Task: estimate the rSCAN result for fluorite-type nickel disilicide.
Answer: density of states within about 0.2 eV of the Fermi level 0.275 states/eV per atom and mean Fermi velocity 6.805 10⁵ m/s

Q: What does LDA give for Fe$_6$ZnSi (iron zinc silicide) in No. 123 (remark: doubtful: it relaxed to a cell whose proportions differ from the given one's by over 8%)?
A: The density of states within about 0.2 eV of the Fermi level is 1.267 states/eV per atom, the spin polarisation near the Fermi level is 41.37 % and the largest spin moment on one atom is 2.335 μB.

Q: What does rev-vdW-DF2 give for ZrHf$_2$Se$_4$Te$_2$ in No. 156?
A: The volume is 26.6 Å³ per atom.

Task: estimate the EV93 result for Ga$_3$In$_3$As$_2$P$_4$ in No. 25.
Answer: hole mass (harmonic mean over directions) 0.206 m_e

Task: estimate the r2SCAN result for SnCsFBr$_2$ in No. 11 (1.5 GPa) (remark: without LO-TO splitting).
Answer: highest zone-center phonon frequency 448 cm⁻¹

Q: What does PBEsol give for the In-Au-Ag compound In$_2$Au$_2$Ag in No. 164?
A: The density of states within about 0.2 eV of the Fermi level is 0.262 states/eV per atom, the Drude plasma energy (mean over directions) is 6.237 eV, the Drude plasma energy (in the basal plane) is 6.426 eV, the Drude plasma energy (along c) is 5.843 eV, the resistivity times mean free path, ρλ (mean over directions) is 14.77 10⁻¹⁶ Ω m² and the resistivity times mean free path, ρλ (in the basal plane) is 13.93 10⁻¹⁶ Ω m².

Q: What does PBEsol give for cubic STO in No. 221 (+1.12% [110]/[001] shear strain) (remark: without LO-TO splitting)?
A: The highest zone-center phonon frequency is 538 cm⁻¹.
In experiments on unstrained SrTiO3 (cubic perovskite, Pm-3m), the highest zone-centre phonon is 546 cm⁻¹ (earlier experimental reports).

Q: What does rev-vdW-DF2 give for W$_3$MoS$_4$Se$_4$ in No. 1 (remark: doubtful: it includes the strain energy of another functional's geometry)?
A: The formation energy is -0.79 eV per atom.

Q: What does r2SCAN give for BiSrAsO$_6$ in No. 149?
A: The formation energy is -1.69 eV per atom.

Q: What does DD-RSH-CAM give for ZnSeF in No. 5 (biaxial ε$_∥$ = +2.4%, (001) plane)?
A: The calculated band gap is 3.88 eV.

Q: What does MACE-MPA-0 (machine-learned potential) give for Sn$_4$PbMgSeS$_5$ in No. 6?
A: The formation energy is -0.56 eV per atom.

Q: What does HSE06 give for the Au-Pd compound AuPd in No. 156?
A: The calculated band gap is 0.00 eV.

Task: estimate the r2SCAN result for Rb$_2$GeF$_2$Cl$_4$ in No. 139.
Answer: volume 25.4 Å³ per atom

Task: estimate the GFN1-xTB (tight binding) result for Al$_5$InAs$_3$P$_3$ in No. 156 ((0001) plane strained biaxially by -3%, remaining dimensions unchanged) (remark: without LO-TO splitting).
Answer: highest zone-center phonon frequency 466 cm⁻¹

Q: What does SCAN+rVV10 give for SnBiTe3 in R-3?
A: The volume is 35.4 Å³ per atom.

Task: estimate the TPSSh result for Sc$_2$Al$_3$N$_5$ (scandium aluminum nitride) in No. 44.
Answer: calculated band gap 3.44 eV